First-principles data

Co2PtPd (space group Pmmm), on the lattice of Co2PtCu | SOGGA | m_L (most magnetic element) 0.062 μ_B
In2SSe2 (space group Cc) | PBEsol | bulk modulus B 24 GPa
HfRhIn5 (space group P4/mmm) | HSE06 | V/N 21 Å3/atom
MgHfPtZn (space group P42/mmc), biaxial ε_∥ = +3.6%, (001) plane | WC | calculated band gap 0.0 eV
Al5PtPd2 (space group I4/mmm) | PBEsol (remark: without LO-TO splitting) | top zone-centre optical mode 355 cm^-1
Sn3CGe2 (space group P-4m2) | r2SCAN | V/N 24 Å3/atom
USb2 (space group Pnma) | MACE-MPA-0 (machine-learned potential) | formation enthalpy -0.2 eV per atom [expt.: USb2 (P4/nmm): formation enthalpy -176 kJ/mol (298 K)]
NbSnS2Se2 (space group C2/m) | LDA | calculated band gap 0.0 eV
MgTe (space group F-43m), -4.5% uniaxial strain along [111], other dimensions held | r2SCAN | ⟨d_NN⟩ 2.743 Å | shortest Te–neighbor distance in the first coordination shell 2.743 Å | maximum first-shell Te–neighbour separation r_max 2.762 Å
Cs3MoO3H3 (space group R3) | PBEsol | conduction-band effective mass 1.08 mₑ
ordered Si0.5Sn0.5 (space group I-4), biaxial ε_∥ = +0.8%, (001) plane | BEEF-vdW | conduction-band effective mass 0.02 mₑ
BaHfAsPO8 (space group Cm), +2.4% biaxial strain in (100), no Poisson relaxation | mBJ (remark: doubtful) | conduction-band effective mass 1.34 mₑ
Cs3VTe4 (space group I-43m) | vdW-DF3-opt2 | formation enthalpy -0.8 eV per atom
B4PAsSb2 (space group Pmm2) | RPA@r²SCAN | formation enthalpy 0.1 eV per atom
La3LuCo4Sn2 (space group Amm2), pressure: 1.5 GPa | PBEsol | V/N 20 Å3/atom
In4B3As7 (space group R3m) | r2SCAN | mass density 5.480 g/cm^3 | ⟨d_NN⟩ 2.290 Å | lattice constant a 3.923 Å | c 69.32 Å | mean distance between the indium site and the 4 closest atoms 2.560 Å
Co2Ni12CuAg (space group Cmmm) | SevenNet-0 (machine-learned potential) | softest optical mode frequency at q = 0 (negative if unstable) 94.94 cm^-1
WNb10 (space group C2/m) | HSE06 | calculated band gap 0.0 eV
C8H7BrO2 (space group P-1), biaxial ε_∥ = -1%, (001) plane | r²SCAN+D3(BJ) | V/N 10 Å3/atom [expt.: unstrained C8H7BrO2 (P-1): volume 10.70 Å³/atom (173 K, diffraction)]
Sb4SeS2 (space group R-3m) | r²SCAN+rVV10 | V/N 27 Å3/atom
AgBiTe (space group C2/c) | HSE06 | calculated E_g (direct) 0.714 eV
AgCu2S2O10 (space group C2/m) | r2SCAN | calculated band gap 0.0 eV
PtSnSe3 (space group C2/m) | vdW-DF | orientationally averaged effective hole mass (harmonic average) 0.944 mₑ
Sc3TiSn2N2 (space group P3m1), biaxial ε_∥ = +1.6%, (0001) plane | LDA | DOS within ~0.2 eV of E_F 0.430 states/eV per atom
Hf2W2C3 (space group C2/m) | MACE-MPA-0 (machine-learned potential) | V/N 13 Å3/atom
BiTlF6 (space group R-3) | revTPSS (remark: doubtful) | conduction-band effective mass 0.68 mₑ
PbCdSnSe3 (space group Imm2) | MVS | calculated band gap 0.3 eV
ordered Pb2ZnSe1.5Te1.5 (space group C2/m) | LDA | conduction-band effective mass 0.14 mₑ
AuZnGa2 (space group Cmcm) | r²SCAN+SOC (remark: doubtful: it includes the strain energy of another functional's geometry) | formation enthalpy -0.1 eV per atom
MgTaRuAu (space group F-43m) | vdW-DF3-opt2 | DOS within ~0.2 eV of E_F 0.814 states/eV per atom | avg. Fermi velocity v_F 3.507 10⁵ m/s
G-phase MnAl12 | r2SCAN | calculated band gap 0.0 eV
C14H14PtO16 (space group P-1) | r2SCAN | calculated E_g (direct) 1.879 eV